* SnCs2Br2I4 [Imm2], (110) slab, 6.9 Å thick film: HSE06@PBE theoretical E_g 1.7 eV; vs experiment: SnCs2Br2I4 (alloy, Fm-3m): band gap 1.4 eV (film, from diffuse reflectance spectra)
* rock-salt columbium carbide [Fm-3m], (001) slab, 9.0 Å thick film: DFT (PBE) surface formation energy 1.4 J/m²; vs experiment: NbC (Fm-3m): mean surface energy 2.35 J/m²
* ZnCdTe2 [P-4m2], In at the Zn position (InZn), doped with 25% indium and biaxially strained by -2% in the (001) plane: DFT (PBE) lattice parameter a 4.419 Å, lattice constant c 6.829 Å, ⟨d⟩ from the doped site to its 4 NNs 2.886 Å, per-atom volume change ΔV/V_0 3.588 %
* L12 CoNi3 [Pm-3m], neutral H interstitial, 32-atom cell: DFT (PBEsol) electronic density of states near the Fermi level (within about 0.4 eV) 1.354 states/eV per atom, spin polarization near E_F -71.94 %, net spin magnetisation per cell 28.12 μB, largest local spin magnetic moment μ_spin 1.677 μB
* alpha-cristobalite GeO2 [P41212], F substituting for O, 1 in 16: RPBE net spin magnetisation per cell 1 μB, largest local spin magnetic moment μ_spin 0.341 μB
* WNb2CN2 [P3m1]: DFT (r2SCAN) (remark: doubtful: it includes the strain energy of another functional's geometry) formation energy from the elements -0.9 eV/atom
* wurtzite ZnO [P63mc], (10-10) surface, 8.4 Å film: Tersoff (force field) surface formation energy 0.6 J/m²
* L12 Ir3Zr [Pm-3m], (111) slab, 6.9 Å thick film: DFT (PBE) surface formation energy 2.4 J/m²